Calculated properties

GaAl3N4 (P-43m) / DD-RSH-CAM with spin-orbit coupling / theoretical energy band gap: 5.47 eV; vs experiment: Al0.75Ga0.25N (alloy, wurtzite, P63mc): band gap 5.25 eV (film, 300 K, deep-UV photoluminescence)
tetragonal Ti2Ir5Ga (#123) / r2SCAN meta-GGA / theoretical energy band gap: 0.00 eV
rhombohedral CaCdHf2O6 (#148) / r2SCAN meta-GGA / theoretical energy band gap: 4.23 eV
tetragonal LiPaN2 (#141) / HSE06 hybrid DFT / theoretical energy band gap: 2.94 eV
cubic Ti3TaO (#221) / r2SCAN meta-GGA / theoretical energy band gap: 0.00 eV
tetragonal Fe5Co4Al (#99) / r2SCAN meta-GGA / theoretical energy band gap: 0.00 eV
tetragonal YPa2C3 (#141) / r2SCAN meta-GGA / theoretical energy band gap: 0.00 eV
monoclinic GeSi3O8 (#5) / HSE06 hybrid DFT / theoretical energy band gap: 6.84 eV